Calculated properties

Compound & Space group & Functional & Remark & E$_{form}$ [eV per atom] & measured \\
\hline
Zn$_2$Sn$_2$PAs$_3$ & C2, #5 & DFT (PBEsol) & - & -0.2 & - \\
LuAlO$_3$ & Pmc2$_1$, #26 & DFT (r2SCAN) & - & -3.5 & - \\
Pb3ZnS2Se2 & R3m & DFT (PBEsol) & - & -0.5 & - \\
LaAlPAs & Cm, #8 & DFT (PBEsol) & - & -0.8 & - \\
FeTe$_5$ & C2/m, #12 & DFT (r2SCAN) & doubtful & 0.1 & - \\
CoFeGe4Mn2Y2 & C222 & MACE-MPA-0 (machine-learned potential) & - & -0.5 & - \\
MoAgNi2 & Pmm2 & BLYP & doubtful: it includes the strain energy of another functional's geometry & 0.3 & - \\
Li2ThGeSe3S & Pm & DFT (PBEsol) & - & -1.2 & - \\
Ir$_4$Ga$_4$AlB & C2/m, #12 & hybrid DFT (HSE06) & - & -0.5 & - \\
rhombohedral Hg1 Pb3 Sn1 Te5 & R3m, No. 160 & hybrid DFT (HSE06) & doubtful: it includes the strain energy of another functional's geometry & -0.3 & - \\
rhombohedral KNbO3 & R3m & hybrid DFT (HSE06) & - & -2.6 & KNbO3 (orthorhombic perovskite, Amm2): formation enthalpy -1336 kJ/mol (powder, 298 K, oxide melt solution calorimetry with thermochemical cycle) \\
Zr2AgZn & P4/mmm & rev-vdW-DF2 & - & -0.2 & - \\